Computed values

## AgPt2Ir [No. 47]
vdW-DF-cx results
remark: without LO-TO splitting
highest zone-center phonon: 200 cm-1

## α-divanadium pentoxide, +1% biaxial strain parallel to (001), zero out-of-plane strain
PBEsol results
remark: without LO-TO splitting
highest zone-center phonon: 1028 cm-1
experiment: unstrained V2O5 (Pmmn): highest zone-centre phonon 992 cm⁻¹ (Raman spectroscopy)

## ordered Cs2S0.5Se0.5 [No. 166]
PET-OMAD-S+D3(BJ) (machine-learned potential) results
remark: without LO-TO splitting
highest zone-center phonon: 157 cm-1

## ordered YP0.5Sb0.5 [No. 123]
LDA results
remark: without LO-TO splitting
highest zone-center phonon: 228 cm-1

## Be2MgHgSe4 [I-4], on the lattice of Be2CdHgSe4
PBEsol results
remark: without LO-TO splitting
highest zone-center phonon: 496 cm-1

## ZrTlCsF6 [No. 149]
PBEsol results
remark: without LO-TO splitting
highest zone-center phonon: 555 cm-1

## Al3GaP3Sb [No. 8], -3% uniaxial deformation along [010], cell otherwise fixed
HSE06 results
remark: without LO-TO splitting
highest zone-center phonon: 441 cm-1

## Zn3PbSeTe3 [No. 25], in the unit cell of PbCd3SeTe3
r2SCAN results
remark: without LO-TO splitting
highest zone-center phonon: 144 cm-1

## AlAg4 [No. 71], external pressure of 15 GPa
HSE06 results
remark: without LO-TO splitting
highest zone-center phonon: 266 cm-1

## GaAl3AsSb3 [P3m1], -1.2% uniaxial strain along [0001]
r2SCAN results
remark: without LO-TO splitting
highest zone-center phonon: 361 cm-1

## Sn2Ge5Pb [No. 160]
PBEsol results
remark: without LO-TO splitting
highest zone-center phonon: 259 cm-1

## Au2BaP4 [No. 70], biaxially strained by +2% in the (010) plane
HSE06 results
remark: without LO-TO splitting
highest zone-center phonon: 470 cm-1

## MoCu3Al2 [P4/mmm]
PET-OMat-S (machine-learned potential) results
remark: without LO-TO splitting
highest zone-center phonon: 292 cm-1

## Sc2N [No. 166]
r2SCAN results
remark: without LO-TO splitting
highest zone-center phonon: 470 cm-1

## WVS2Te2 [No. 187]
rVV10 results
remark: without LO-TO splitting
highest zone-center phonon: 346 cm-1

## SrNiSeO6 [P312]
HISS+SOC results
remark: without LO-TO splitting
highest zone-center phonon: 789 cm-1

## Al2GaB2Sb5 [No. 160], under uniaxial strain of -1% in the [0001] direction
PBEsol results
remark: without LO-TO splitting
highest zone-center phonon: 573 cm-1

## Ag2Co5 [I4/mmm]
MACE-MPA-0 (machine-learned potential) results
remark: without LO-TO splitting
highest zone-center phonon: 205 cm-1

## GaCdPdBa [No. 160], +2% uniaxial deformation along [0001], cell otherwise fixed
PBEsol results
remark: without LO-TO splitting
highest zone-center phonon: 172 cm-1

## CuKS [No. 63]
SevenNet-l3i5 (machine-learned potential) results
remark: without LO-TO splitting
highest zone-center phonon: 452 cm-1

## Zn3Cd2HgTe6 [No. 156]
PET-OMat-S (machine-learned potential) results
remark: without LO-TO splitting
highest zone-center phonon: 178 cm-1

## CdLiAgSiS4 [No. 82]
MACE-MPA-0 (machine-learned potential) results
remark: without LO-TO splitting
highest zone-center phonon: 471 cm-1

## Sb3InSe2S2Te2 [Cm]
PET-OMat-S+D3(BJ) (machine-learned potential) results
remark: without LO-TO splitting
highest zone-center phonon: 242 cm-1

## B4P2BiSb [No. 115]
PBEsol results
remark: without LO-TO splitting
highest zone-center phonon: 697 cm-1

## BiTaNa2O6 [No. 146], biaxially strained by +0.8% in the (0001) plane
r2SCAN results
remark: without LO-TO splitting
highest zone-center phonon: 822 cm-1

## PdIn [No. 194], in the unit cell of InCu
MACE-MPA-0 (machine-learned potential) results
remark: without LO-TO splitting
highest zone-center phonon: 313 cm-1

## silver thioaluminate [No. 194]
r2SCAN results
remark: without LO-TO splitting
highest zone-center phonon: 494 cm-1

## TaHf2C3 [No. 164]
HSE06 results
remark: without LO-TO splitting
highest zone-center phonon: 675 cm-1

## HfZnSc2O6 [No. 146]
r2SCAN+D3(BJ) results
remark: without LO-TO splitting
highest zone-center phonon: 684 cm-1

## ScLuLa6O2 [No. 225]
MACE-MPA-0 (machine-learned potential) results
remark: without LO-TO splitting
highest zone-center phonon: 270 cm-1

## TiCoGe [P-62m], +3.6% biaxial strain in the (0001) plane
PBEsol results
remark: without LO-TO splitting
highest zone-center phonon: 305 cm-1

## ordered Hf0.5Ti0.5Te2 [No. 10]
HSE06+D3(BJ) results
remark: without LO-TO splitting
highest zone-center phonon: 274 cm-1